Crystal; Symmetry; Functional; Remark; ΔEf [eV/atom]; experimental value
AlB2-type TiB2; P6/mmm; GGA-PBE; doubtful: it includes the strain energy of another functional's geometry; -1.05; formation enthalpy -323.9 kJ/mol
tetragonal intermetallic TiRuNiAl; P4mm; GGA-PBE; doubtful: it includes the strain energy of another functional's geometry; -0.66; -
CaPd2As2; I4/mmm; GGA-PBEsol; -; -0.76; -
trigonal Hf2TiN3 (hafnium titanium nitride); P-3m1; r²SCAN; -; -1.89; -
CaCd2P2; P-3m1; PBEsol+D3(BJ); doubtful: it includes the strain energy of another functional's geometry; -0.58; -
tetragonal LiBSiO4; I-4; GGA-PBEsol; -; -2.68; -
MgZnO2; R-3m; SevenNet-0 (machine-learned potential); -; -2.04; -
tetragonal intermetallic WMoRhAl5; P4/mmm; PET-OMat-S (machine-learned potential); -; -0.18; -
tetragonal ScGaAl2N4 (scandium gallium aluminum nitride); P4mm; GGA-PBE; doubtful: it includes the strain energy of another functional's geometry; -1.22; -
tetragonal intermetallic TiWRuCu; P4mm; MACE-MPA-0 (machine-learned potential); -; -0.07; -
rhombohedral Al4P3Sb; R3m; PET-MAD-S 1.6 (machine-learned potential); -; -0.55; -
MoSiC2; P63mc; PET-OMat-S (machine-learned potential); -; 0.26; -